DFT results

Task: estimate the RPA@r²SCAN result for PdPtSi (P4/nmm) (1 + 1 superlattice).
Answer: energy of formation -0.6 eV per atom

Task: estimate the GGA-PBEsol result for Pd$_{5}$Pt$_{5}$Ru$_{2}$ (Pmma) (2/2 SL).
Answer: volume 15 Å³ per atom

Task: estimate the PET-OMAD-S (machine-learned potential) result for Sc2Ru (P4/mmm).
Answer: bulk modulus 81 GPa

Task: estimate the GGA-PBEsol result for CoMnN$_{2}$ (P$\bar{4}$m2) (4/4 SL).
Answer: density of states within about 0.4 eV of the Fermi level 0.770 states/eV per atom

Task: estimate the HSE06 hybrid DFT result for Co$_{3}$Ge$_{2}$PtSi$_{2}$Zr$_{2}$ (Pmm2) (1/1 SL).
Answer: calculated band gap 0.0 eV

Q: What does r2SCAN meta-GGA give for Cu$_{3}$FeS$_{4}$ (P$\bar{4}$3m)?
A: The volume is 19 Å³ per atom.

Task: estimate the r2SCAN meta-GGA result for Cu2AuGaS4 (I-42m).
Answer: energy of formation -0.4 eV per atom

Task: estimate the GGA-PBEsol result for AlCoFeGaIr$_{2}$Mn$_{2}$ (Pmm2) (1/1 SL).
Answer: energy of formation -0.3 eV per atom

Task: estimate the rSCAN result for AgAl (P$\bar{3}$m1) (4/4 SL).
Answer: density of states within about 0.4 eV of the Fermi level 0.286 states/eV per atom

Q: What does r²SCAN+SOC give for AuCaZn (Pnma)?
A: The density of states within about 0.4 eV of the Fermi level is 0.494 states/eV per atom.

Q: What does r2SCAN meta-GGA give for MgSiZn (P4$_{2}$/mmc) (1/1 SL)?
A: The volume is 19 Å³ per atom.

In the lab, LuCrO4 (I41/amd) shows a volume of 12.76 Å³/atom (diffraction).
Task: estimate the GGA-PBEsol result for LuCrO4 (I41/amd).
Answer: volume 13 Å³ per atom

Q: What does vdW-DF3-opt2 give for TaRuGe (Pnma) (remark: doubtful: it includes the strain energy of another functional's geometry)?
A: The energy of formation is -0.4 eV per atom.

Q: What does r2SCAN meta-GGA give for ZrSnO4 (P-421m) (2 + 2 superlattice)?
A: The hole mass (harmonic mean over directions) is 1.763 m_e.

Task: estimate the GGA-PBEsol result for NiRh$_{2}$W (Amm2) (remark: doubtful: the average over energy may be far from the value at the Fermi level itself, and can even change the other way).
Answer: density of states within about 0.4 eV of the Fermi level 0.724 states/eV per atom

Q: What does SevenNet-0 (machine-learned potential) give for ZrTiGaC (Pm) (2 + 2 superlattice)?
A: The volume is 15 Å³ per atom.

Task: estimate the PET-OMat-S (machine-learned potential) result for Ti6NiPt (F4132) (2 + 2 superlattice).
Answer: bulk modulus 139 GPa

Q: What does r²SCAN+D3(BJ) give for an ultrathin sheet of AsCo$_{2}$Te$_{2}$ (bilayer, one layer rotated by 180°, Te directly above Co)?
A: The lattice constant a is 3.591 Å, the mean distance to the nearest neighbour is 2.451 Å, the height between the outermost atoms is 14.08 Å and the spacing of the two layers' centres is 8.775 Å.

Task: estimate the GGA-PBEsol result for AlFe$_{3}$Si$_{2}$ (P4/mmm).
Answer: calculated band gap 0.0 eV

Q: What does GGA-PBEsol give for GdLaO$_{8}$Ta$_{2}$ (P2) (1/1 SL)?
A: The volume is 13 Å³ per atom.

Task: estimate the OFR2 result for BaNbO$_{6}$RuSr (F$\bar{4}$3m) (1/1 SL).
Answer: net moment 0.1 μB per atom

Q: What does PET-MAD-S 1.6+D3(BJ) (machine-learned potential) give for At$_{2}$Ba (P$\bar{3}$m1)?
A: The volume is 56 Å³ per atom.

Task: estimate the r2SCAN meta-GGA result for Co$_{2}$Mo$_{2}$TaTi$_{2}$W (Pmm2) (1/1 SL).
Answer: net moment 0.4 μB per atom

Q: What does rev-vdW-DF2 give for S$_{4}$VW (Cmm2)?
A: The density of states within about 0.4 eV of the Fermi level is 0.506 states/eV per atom.